| formula | space group | case | theory | remark | result | measured |
|---|---|---|---|---|---|---|
| L12 Ni₃Sn | - | - | TPSS | - | atomic volume 12.6 Å³ per atom | volume 13.03 Å³/atom (diffraction) |
| Ba₂IrZnO₆ | Fm-3m, cubic | at p = 12 GPa | DFT-LDA | not the ground state | magnetization M 0.11 μ_B/atom | - |
| KGeO6I | P312 | +2.4% uniaxial strain along [1-100] | PBEsol0 | - | calculated E_g^dir 5.632 eV; strain energy per atom 4.255 meV per atom; uniaxial stress σ (positive in tension) 3.990 GPa | - |
| MnCo2Ge | Fm-3m | at 2.5 GPa | GGA-PBEsol | - | mean density of states in a window of roughly ±0.2 eV centred on E_F 0.313 states/eV per atom; mean Fermi velocity ⟨v_F⟩ 5.139 10⁵ m/s; spin polarization near E_F 97.53 %; largest local magnetic moment (spin contribution) 2.973 Bohr magnetons | MnCo2Ge (L21, Fm-3m) at ambient pressure: ordered moment 3.6 μB (for Mn) |
| inverse spinel Zn₂SnO₄ | Imma, orthorhombic | - | PBE0 | - | calculated band gap 3.53 eV | - |
| Cs₂CaZn₂Se₃S | Cm, monoclinic | - | r2SCAN meta-GGA | - | minimum optical phonon frequency ω_min at the Γ point (imaginary modes negative) 46.11 cm⁻¹ | - |
| BaCd₂O₃ | Immm, orthorhombic | - | GGA-PBEsol | - | atomic volume 15.7 Å³ per atom | - |
| CsSrAs | P4/nmm, tetragonal | - | GGA-PBEsol | - | elastic Debye temperature θ_D 139.2 K | - |
| CsClF₆ | R-3m, rhombohedral | - | DFT-LDA | - | atomic volume 15.6 Å³ per atom | - |
| Zr5Te | Cmmm | at 8 GPa | HISS | - | mean density of states in a window of roughly ±0.2 eV centred on E_F 0.904 states/eV per atom | - |
| ZrSn2S3Se3 | P3m1 | -1% biaxial strain in the (0001) plane | rVV10 | without LO-TO splitting | highest-frequency Γ mode without LO–TO splitting 309 cm⁻¹ | - |
| V₃Au₂ | I4/mmm, tetragonal | - | HSE06 hybrid DFT | - | calculated band gap 0.00 eV | - |
| MgCdPbZnSe4 | I-4 | - | r2SCAN meta-GGA | - | formation energy per atom -0.85 eV/atom | - |
| Ti₂CuAg₃ | P-6m2, hexagonal | biaxial ε_∥ = +0.75%, (11-20) plane | PBEsol+DMFT | - | maximum dynamically screened moment of a d shell in the paramagnetic state 0.324 Bohr magnetons; maximum short-time (τ = 0) d-shell moment 1.715 Bohr magnetons; QP mass enhancement 1.264 | - |
| zinc-blende BP | F-43m, cubic | - | TASK | - | calculated band gap 1.49 eV | band gap 2.1 eV (zincblende, 300 K) |
| TaZrMo₂P₄ | Pmm2, orthorhombic | same cell size and shape as TaNbMo₂P₄ | GGA-PBEsol | - | room-temperature resistivity 28.2 μΩ-cm | - |
| Au3Sn2In | P-6m2 | - | rev-vdW-DF2 | - | mean density of states in a window of roughly ±0.2 eV centred on E_F 0.331 states/eV per atom | - |
| BaMgAsBr | P4/nmm, tetragonal | - | GGA-PBEsol | - | atomic volume 28.3 Å³ per atom | - |
| Sc3GaAlN5 | I4mm | - | GGA-PBEsol | - | calculated E_g^dir 0.252 eV | - |
| WO₃ | P2₁/c, monoclinic | - | DFT-LDA | - | calculated band gap 1.43 eV | WO3 (monoclinic): band gap 2.6 eV (approximate value) |
| InGeSbI₆ | P312, trigonal | - | r2SCAN meta-GGA | - | volumetric mass density 4.593 g cm⁻³; ⟨d_NN⟩ 3.065 angstrom; a-axis length 7.671 angstrom; lattice parameter c 7.595 angstrom; average nearest-neighbor distance at the 6-coordinate In site 3.426 angstrom | - |
| ZrPb₂S₅Se | P3m1, trigonal | - | PET-OMat-S+D3(BJ) (machine-learned potential) | - | C44 3.74 GPa; Hill-averaged Poisson ratio 0.330 | - |
| WRu | Pmma, orthorhombic | - | BLYP | - | mean density of states in a window of roughly ±0.2 eV centred on E_F 1.044 states/eV per atom; mean Fermi velocity ⟨v_F⟩ 3.917 10⁵ m/s | - |
| Mn5Fe | P-62m | - | optB88-vdW | - | mean density of states in a window of roughly ±0.2 eV centred on E_F 1.291 states/eV per atom | - |